* ilmenite-type MgGeO$_{3}$ (R-3), +3% biaxial strain in the (10-10) plane: MACE-MPA-0+D3(BJ) (machine-learned potential) V/N 10.3 Å³ per atom; vs measured: unstrained MgGeO3 (R-3): volume 9.67 Å³/atom (diffraction)
* niobium titanium carbide NbTi$_{2}$C$_{2}$ (R-3m): DFT-LDA V/N 12.0 Å³ per atom
* Fe$_{3}$Ru$_{3}$TiHf$_{2}$Ge$_{3}$ (Imm2): GGA-PBEsol V/N 13.5 Å³ per atom
* lanthanum rhodium germanide LaRhGe (P-6m2): r2SCAN meta-GGA V/N 22.5 Å³ per atom
* MgHfPd$_{2}$ intermetallic (Cmmm): r2SCAN meta-GGA V/N 17.4 Å³ per atom
* L10 PtFe (P4/mmm), at 3 GPa: GGA-PBEsol V/N 13.2 Å³ per atom; vs measured: PtFe (P4/mmm) at ambient pressure: volume 13.70 Å³/atom (diffraction)
* WNb intermetallic (R3): GGA-PBEsol V/N 16.9 Å³ per atom
* RuCuAl intermetallic (I4mm): optB86b-vdW V/N 13.1 Å³ per atom
* Ga$_{5}$N$_{2}$As$_{3}$ (R3m): r²SCAN+D3(BJ)-ATM V/N 17.7 Å³ per atom
* HfPd$_{2}$ intermetallic (Fmmm): r²SCAN+SOC V/N 16.8 Å³ per atom
* TaO (R-3m), at 16 GPa: HSE06 hybrid DFT V/N 10.3 Å³ per atom; vs measured: TaO (Fm-3m) at ambient pressure: volume 10.50 Å³/atom (diffraction)
* BaHN (Pnma): r²SCAN+D3(BJ) V/N 17.2 Å³ per atom
* AlB2-type TaB2 (P6/mmm), +2.4% biaxial strain in the (10-10) plane: r2SCAN meta-GGA V/N 9.4 Å³ per atom; vs measured: unstrained TaB2 (P6/mmm): volume 8.93 Å³/atom (diffraction)
* CdBeGeS3O (No. 1): GGA-PBEsol V/N 18.3 Å³ per atom
* RbBrF$_{2}$ (R-3m): r2SCAN meta-GGA V/N 26.9 Å³ per atom
* SrZn2GaSn (Imm2): r2SCAN meta-GGA V/N 22.0 Å³ per atom